crystal & symmetry & case & theory & remark & result & observed \\
\hline
ZrReSi & P31m & - & PBEsol & - & electronic density of states near the Fermi level (within about 0.4 eV) 0.270 states/eV per atom & - \\
ZrSSe & C2/m & sheet, 1 layer & PBE+D3(BJ) & - & ionization potential (IP) 5.78 eV & - \\
Te3MoO12 & P4/mmm & - & PBE & - & calculated energy gap 0.00 eV & - \\
Hf4CN3 & Pm-3m & - & MS2 & - & electronic density of states near the Fermi level (within about 0.4 eV) 0.273 states/eV per atom & - \\
beta-zirconium monosilicide & - & - & revPBE & doubtful: the average over energy may be far from the value at the Fermi level itself, and can even change the other way & electronic density of states near the Fermi level (within about 0.4 eV) 0.324 states/eV per atom & - \\
PtTa$_{2}$S$_{2}$Se$_{4}$ & - & sheet & PBE & - & cell parameter a 3.353 angstrom; lattice parameter b 9.529 angstrom; average nearest-neighbor distance 2.487 angstrom; geometric thickness (center to center of the outermost atoms) 3.731 angstrom; mean separation ⟨d⟩ between platinum and its 4 closest neighbors 2.444 angstrom & - \\
Hf2SSe3 & P3m1 & Bi substituting for S, 1 in 4 & r2SCAN+D3(BJ) & doubtful & total magnetization of the cell 0.484 μB; max. atomic spin moment m$_{s}$ 0.151 μB & - \\
Cd4ZnS3Se2 & Imm2 & (100) surface, 4.1 Å film & r2SCAN & - & ionization potential (IP) 6.15 eV & - \\
Ti2CoCu & P21/m & (010) surface, 7.5 Å film & PBEsol & doubtful: it includes the strain energy of another functional's geometry & specific surface energy 2.52 J/m^2 & - \\
rock-salt hafnium(III) nitride & Fm$\bar{3}$m & (001) surface plane, 18.2 Å film & RPBE & - & calculated energy gap 0.00 eV & bulk HfN (Fm-3m): band gap = 0 eV (a metal, no gap) \\
B1 titanium(IV) carbide & - & (001) surface plane, 12.9 Å film & r2SCAN & - & work function 4.56 eV & work function = 3.8 eV ((001) face, experiment quoted from Oshima et al.) \\
TiN (titanium(III) nitride) & - & (001) surface plane, 10.5 Å film & PBEsol & - & work function 2.96 eV & TiN (Fm-3m): work function = 3.74 eV (approximate value) \\
V$_{2}$CB & - & (110) film, about 8 Å thick ({100} on the underlying cubic axes), with Ti for the outermost V & LDA & - & work function 4.92 eV & - \\
CdI2-type hafnium(IV) selenide & - & sheet, 5 layers & LDA & - & calculated E$_{g}$ (direct) 1.329 eV & bulk HfSe2 (1T, P-3m1): smallest direct gap = 2.02 eV (reflectivity) \\
InGa$_{3}$As$_{4}$ & Cm & (010) surface plane, 4.1 Å film & revTPSS & - & ionization potential (IP) 5.50 eV & - \\
SnO & - & F substituting for O in a sheet, 25% F & PBE+D3 & - & electronic density of states near the Fermi level (within about 0.4 eV) 0.398 states/eV per atom & - \\
chalcopyrite CdSnAs2 & I-42d & - & PBE+D3 & - & atomic volume 28.4 Å³/atom & - \\
Y2Si3N4O3 & P-421m & - & LDA & doubtful: it includes the strain energy of another functional's geometry & heat of formation -2.60 eV/atom & - \\
ZrTiO$_{4}$ (zirconium titanate) & I$\bar{4}$m2 & (100) surface plane, 3.9 Å film & PBE & - & electron affinity χ 3.61 eV & - \\
Cd$_{5}$Zn$_{2}$SSe$_{6}$ & R3m & - & B3LYP & - & calculated max. energy gap near E$_{F}$ 1.892 eV; calculated gap between the highest occupied and lowest unoccupied levels 1.892 eV & - \\
FeWCoNi & Cmme & - & EAM (force field) & doubtful: it relaxed to a cell whose proportions differ from the given one's by over 8% & Hill-averaged shear modulus G$_{H}$ 47.28 GPa; Young's modulus (Voigt–Reuss–Hill average) 130.8 GPa; highest Γ-point phonon frequency of the simulation cell 305.7 cm⁻¹ & - \\
C40 niobium disilicide & P6$_{2}$22 & (0001) surface plane, 6.6 Å film & r2SCAN & - & work function 4.07 eV & NbSi2 (P6222): work function = 4.19 eV (298 K) \\
fluorite-type cobalt disilicide & Fm$\bar{3}$m & - & AM05 & - & electronic density of states near the Fermi level (within about 0.4 eV) 0.353 states/eV per atom & - \\
Cs$_{3}$OI & P6$_{3}$/mmc & - & PBE+D3 & doubtful & m$_{h}$* (harmonic average over directions) 3.049 m₀ & - \\
BiRuO$_{3}$ & R3c & Pb incorporated on the Bi sublattice, 1 in 6 & PBEsol & - & electronic density of states near the Fermi level (within about 0.4 eV) 0.630 states/eV per atom & - \\
Ga$_{4}$AlSb$_{5}$ & Imm2 & (100) surface plane, 8.8 Å film & MACE-MPA-0 (machine-learned potential) & - & specific surface energy 0.44 J/m^2 & - \\
α-MoB2 & P6/mmm & S substituting for B, 1 in 16 & WC & - & electronic density of states near the Fermi level (within about 0.4 eV) 0.301 states/eV per atom & - \\
Co$_{2}$Si (dicobalt silicide) & Pnma & Ni incorporated on the Co sublattice (site 1 of 2), 1 in 16 & r2SCAN & - & cell parameter a 4.859 angstrom; lattice parameter b 3.703 angstrom; lattice parameter c 6.976 angstrom; mean dopant–neighbour distance over the 13 closest atoms 2.509 angstrom; volume change per atom 0.230 % & - \\
MgCd2Zn3O6 & - & (10-10) film, about 10 Å thick ({11-20} on the underlying hexagonal axes) & HSE06@PBE & - & electron affinity χ 4.56 eV & - \\
rutile titanium(IV) oxide & - & (101) surface plane, 12.5 Å film & r2SCAN & - & electron affinity χ 4.62 eV & TiO2 (rutile, P42/mnm): electron affinity = 4 eV \\
GeSi$_{11}$ & C2 & neutral interstitial Li atom, 36-atom cell & PBE & - & largest atomic shift in the host crystal 0.088 angstrom & - \\
HfNi$_{2}$Si$_{2}$ & I4/mmm & - & r2SCAN & - & heat of formation -0.77 eV/atom & - \\